DFT results

r2SCAN run on K₂HgO₂ [I4/mmm] (remark: without LO-TO splitting) finished: maximum zone-center phonon frequency (no LO-TO splitting) = 621 1/cm
r2SCAN run on KNaSiF6 [F-43m] (remark: without LO-TO splitting) finished: maximum zone-center phonon frequency (no LO-TO splitting) = 720 1/cm
r2SCAN run on Nd₂Ti₂O₇ [P1̄] (remark: without LO-TO splitting) finished: maximum zone-center phonon frequency (no LO-TO splitting) = 812 1/cm
r2SCAN run on Li6MgBr6Cl2 [Cm] (remark: without LO-TO splitting) finished: maximum zone-center phonon frequency (no LO-TO splitting) = 395 1/cm
r2SCAN run on NdTaO₄ [P2₁/c] (remark: without LO-TO splitting) finished: maximum zone-center phonon frequency (no LO-TO splitting) = 862 1/cm
r2SCAN run on LiMgH₃ [R3c] (remark: without LO-TO splitting) finished: maximum zone-center phonon frequency (no LO-TO splitting) = 1433 1/cm
r2SCAN run on RbSc(SO₄)₂ [P3̄] (remark: without LO-TO splitting) finished: maximum zone-center phonon frequency (no LO-TO splitting) = 1289 1/cm
r2SCAN run on beta-Li₃PO₄ (remark: without LO-TO splitting) finished: maximum zone-center phonon frequency (no LO-TO splitting) = 1055 1/cm [expt.: highest zone-centre phonon = 1093 cm⁻¹ (powder, infrared absorption)]
r2SCAN run on AgPbF3 [R3c] (remark: without LO-TO splitting) finished: maximum zone-center phonon frequency (no LO-TO splitting) = 328 1/cm
PBEsol run on PbBi₂S₄ [R3̄m] (remark: without LO-TO splitting) finished: maximum zone-center phonon frequency (no LO-TO splitting) = 253 1/cm
r2SCAN+rVV10 run on K₄HfTe₃Cl₂ [C2/m] (remark: without LO-TO splitting) finished: maximum zone-center phonon frequency (no LO-TO splitting) = 207 1/cm
r2SCAN+rVV10 run on Cs2SnGeBr6 [R3m] (remark: without LO-TO splitting) finished: maximum zone-center phonon frequency (no LO-TO splitting) = 181 1/cm
r2SCAN+rVV10 run on Rb₂NaAu₃Sb₂ [R3̄m] (remark: without LO-TO splitting) finished: maximum zone-center phonon frequency (no LO-TO splitting) = 186 1/cm
r2SCAN+rVV10 run on BiSbSe2S [P3m1] (remark: without LO-TO splitting) finished: maximum zone-center phonon frequency (no LO-TO splitting) = 249 1/cm
r2SCAN+rVV10 run on Al(N₃)Cl₂ [P1̄] (remark: without LO-TO splitting) finished: maximum zone-center phonon frequency (no LO-TO splitting) = 2302 1/cm
r2SCAN+rVV10 run on Tl2HgSnSe4 [I-42m] (remark: without LO-TO splitting) finished: maximum zone-center phonon frequency (no LO-TO splitting) = 237 1/cm